Calculated properties

Calculations on ordered Mo₀.₅W₀.₅PBr (P6̄m2) with PBE+D3(BJ) yield an enthalpy of formation of -0.03 eV atom⁻¹. Calculations on GaAl₂BN₄ (Pmm2) with MACE-MPA-0 (machine-learned potential) yield a lowest q = 0 optical phonon frequency ν_opt (minus sign if imaginary) of 158.6 cm⁻¹. Calculations on 1T-platinum diselenide (P3̄m1) with rVV10 yield a second-order elastic constant C33 of 42.36 GPa and a second-order elastic constant C44 of 27.21 GPa. Measurements on PtSe2 (layered, P-3m1) find a C33 of 31.8 GPa (film, low-frequency Raman and coherent phonon spectroscopy). With DFT (PBEsol), we obtain for RuNiSi₂ (P2₁) (-1% strain applied along the [001] axis) a lowest q = 0 optical phonon frequency ν_opt (minus sign if imaginary) of 143.1 cm⁻¹. With DFT (PBEsol), we obtain for EuNb₂O₆ (P4/mmm) (-1% strain applied along the [001] axis) a max. atomic spin moment m_s of 6.414 μ_B, an E(ε) − E(0) of 1.648 meV atom⁻¹ and a longitudinal stress in uniaxial tension (+) or compression (−) of -3.741 GPa. With PET-OMat-S (machine-learned potential), we obtain for Co₂Cu₃Al₂ (R3m) an atomic volume of 12.4 A^3/atom. Calculations on Cd₃SSeTe (P3m1) (biaxial ε_∥ = -1.5%, (0001) plane) with DFT (PBEsol) yield a lowest q = 0 optical phonon frequency ν_opt (minus sign if imaginary) of 23.24 cm⁻¹. Calculations on fluorite-type cobalt disilicide (biaxial ε_∥ = +0.5%, (001) plane) with DFT (PBEsol) yield an atomic volume of 12.6 A^3/atom. Measurements on unstrained CoSi2 (Fm-3m) find a volume of 12.87 Å³/atom (diffraction). Calculations on ordered GeS₀.₅Se₀.₅ (Pmn2₁) (sheared by +3.6% between the [100] and [001] axes) with GW (G₀W₀@PBE) yield a computed bandgap of 1.26 eV. In the lab, unstrained GeS0.5Se0.5 (alloy, Pnma) shows a band gap of 1.38 eV (polarised absorption and photoreflectance). With DFT (PBE), we obtain for Ti₃PtS₈ (R3̄m) an atomic volume of 19.9 A^3/atom. With PBE+D3, we obtain for tricadmium silicate (P4/nmm) (remark: doubtful) a direction-averaged hole mass m_h (harmonic mean) of 1.135 m0. With DFT (PBEsol), we obtain for LaIn₆ (P4/nbm) (-1.5% strain applied along the [100] axis) a near-Fermi-level density of states (DOS, window half-width ≈ 0.4 eV) of 0.274 states/eV per atom and a longitudinal stress in uniaxial tension (+) or compression (−) of -1.435 GPa. With PBE0@PBE, we obtain for potassium lutetium tetrafluoride (R3̄m) a computed bandgap of 10.35 eV. Calculations on GaAl₂N₃ (P3m1) with DFT (PBE) yield an atomic volume of 11.2 A^3/atom. Calculations on SbBN₂ (P6̄m2) with rev-vdW-DF2 yield a near-Fermi-level density of states (DOS, window half-width ≈ 0.2 eV) of 0.475 states/eV per atom and a mean carrier speed at the Fermi energy of 4.364 10⁵ m/s. With PET-OMAD-S (machine-learned potential), we obtain for ZrTaSiGe (Pmm2) an atomic volume of 17.1 A^3/atom. With PET-OMat-S (machine-learned potential), we obtain for ordered Hf₀.₂₅Zr₀.₂₅Ti₀.₅Si₂ (Amm2) (biaxial ε_∥ = -2%, (001) plane) an E(ε) − E(0) of 11.31 meV atom⁻¹ and an average in-plane stress (tensile positive) of -6.023 GPa. With PBE+D3(BJ), we obtain for SnSTe (P2₁/m) ((010)-plane biaxial strain: +3%, cell clamped out of plane) a near-Fermi-level density of states (DOS, window half-width ≈ 0.2 eV) of 0.236 states/eV per atom, an E(ε) − E(0) of 9.783 meV atom⁻¹ and an average in-plane stress (tensile positive) of 1.861 GPa. Calculations on ordered In₀.₅Ga₀.₅Te (I222) (biaxial ε_∥ = -1%, (010) plane) with r2SCAN+SOC yield an E(ε) − E(0) of 0.920 meV atom⁻¹ and an average in-plane stress (tensile positive) of -0.496 GPa. With DFT (PBE), we obtain for TmDyFe₈C₂ (P6/mmm) a lattice parameter a of 5.044 Å and a unit cell dimension c of 6.762 Å. With DFT (PBEsol), we obtain for KBiHf₂O₆ (Pmm2) (-1.5% strain applied along the [100] axis) a lattice parameter a of 4.007 Å, a b of 8.280 Å, a unit cell dimension c of 4.153 Å, a density of 8.448 g/cm^3, an average nearest-neighbor distance ⟨d_NN⟩ of 2.130 Å and a smallest first-neighbour distance of oxygen of 1.986 Å. Calculations on Mg2STe (Cm) with DFT (PBE) yield an atomic volume of 28.2 A^3/atom. Calculations on ZrTi₅ (P6̄m2) (+1% strain applied along the [112̄0] axis) with DFT (PBEsol) yield a near-Fermi-level density of states (DOS, window half-width ≈ 0.2 eV) of 1.029 states/eV per atom, an E(ε) − E(0) of 0.657 meV atom⁻¹ and a longitudinal stress in uniaxial tension (+) or compression (−) of 1.113 GPa. Calculations on Cd₃Se₂Te (P3m1) (sheared by +1.2% between the [11̄00] and [112̄0] axes) with PET-MAD-S 1.6 (machine-learned potential) yield an E(ε) − E(0) of 0.182 meV atom⁻¹ and a shear stress of 0.184 GPa.